Task: estimate the DFT (PBEsol) result for ordered Ge0.75Si0.25 [C2/m] (-1% isotropic strain within the (001) plane).
Answer: lattice constant a 14.60 Å, lattice constant b 3.920 Å, lattice constant c 6.866 Å, density 4.672 g/cm³, mean distance to the nearest neighbour 2.406 Å and shortest distance from Si to its first shell of neighbours 2.372 Å

Task: estimate the DFT (PBE) result for InBPAs [R3m] (at 5 GPa).
Answer: density 5.624 g/cm³, mean distance to the nearest neighbour 2.139 Å, shortest distance from B to its first shell of neighbours 1.895 Å, longest distance from B to its first shell of neighbours 2.101 Å and change in volume -12.68 %

Q: What does SevenNet-0 (machine-learned potential) give for chalcopyrite silver indium sulfide [I-42d]?
A: The volume is 25.4 Å³/atom.
When AgInS2 (I-42d) is measured, the volume is 24.16 Å³/atom (diffraction).

Q: What does DFT (PBE) give for HfZrSi2Se8 [C222] (remark: doubtful: it includes the strain energy of another functional's geometry)?
A: The formation energy is -0.57 eV/atom.

Task: estimate the DFT (PBEsol) result for LaScB2S6 [R-3] (same cell size and shape as LuScB2S6).
Answer: hole mass (harmonic mean over directions) 0.602 m_e

Q: What does DFT (PBE) give for GaAlPSb [Pmm2]?
A: The volume is 25.2 Å³/atom.

Q: What does GW (G0W0@PBEsol) give for YScO3 [P63/mmc]?
A: The theoretical band gap is 5.39 eV.
In experiments on YScO3 (phase not stated), the band gap is 5.8 eV (film, co-sputtered on Ge).

Q: What does r2SCAN meta-GGA give for AsGa3N4 [P3m1]?
A: The density is 5.645 g/cm³, the mean distance to the nearest neighbour is 1.951 Å, the lattice constant a is 3.201 Å, the lattice constant c is 11.27 Å and the mean distance from the As site to its 4 nearest neighbours is 2.223 Å.

Task: estimate the DFT (PBEsol) result for SrLaInO4 [I4mm].
Answer: hole mass (harmonic mean over directions) 0.709 m_e

Q: What does DFT (PBEsol) give for InGa2Bi3 [P3m1] (+1.6% biaxial strain in the (0001) plane)?
A: The density of states within about 0.2 eV of the Fermi level is 0.129 states/eV per atom, the energy relative to the unstrained cell is 3.692 meV/atom and the mean in-plane stress, positive in tension is 1.105 GPa.

Task: estimate the PBE+U result for Gd2Rh12Sb7 [P-3].
Answer: net magnetic moment 0.69 μB/atom

Task: estimate the PBEsol+D3(BJ) result for cesium selenide [P6_3/mmc].
Answer: theoretical smallest direct gap 2.244 eV